Computed values

Calculations on Ta_Zr in SnZrS3 in Pnma, no. 62 (1 of 8 replaced) with HSE yield a computed widest gap near the Fermi level of 1.300 eV and a computed gap between filled and empty levels of 0.000 eV. Experiment gives undoped SnZrS3 (Pnma) a band gap of 1.16 eV (powder, optical measurement). Calculations on the (100) surface of TiV6Mn2 in C2/m (8.8 Å film) with r2SCAN+rVV10 yield a surface energy of 3.65 J/m2. Calculations on neutral V_Nb (site 1 of 4) in Hf2Nb4CN5 in P3m1, no. 156 (supercell of 48 atoms) with GGA-PBEsol yield a density of states within about 0.4 eV of the Fermi level of 0.289 states/eV per atom. With HSE12s, we obtain for Au_Pb in PbTi3O7 in P2_1/m, no. 11 (1 of 4 replaced) (remark: doubtful) a computed widest gap near the Fermi level of 2.067 eV. With HSE, we obtain for the (001) surface of Sr2Rh3Sb4 in Fmmm (13.3 Å film) a computed band gap of 0.00 eV. With HSE, we obtain for the (10-10) surface of Y3PdZn3Ge2 in P-62m (5.9 Å film) (remark: doubtful: it includes the strain energy of another functional's geometry) a surface energy of 1.46 J/m2. With HSE, we obtain for Ta substituting for Mo in InMoO4F in C2/m (1 in 4) a computed widest gap near the Fermi level of 3.641 eV, a computed gap between filled and empty levels of 1.794 eV, a net spin moment of the cell of 1 μB and a largest spin moment on one atom of 0.773 μB. With HSE, we obtain for Au substituting for Zn (10-fold site) in ZrCu2Zn10 in P-1 (1 in 20) a substitution energy of -0.31 eV.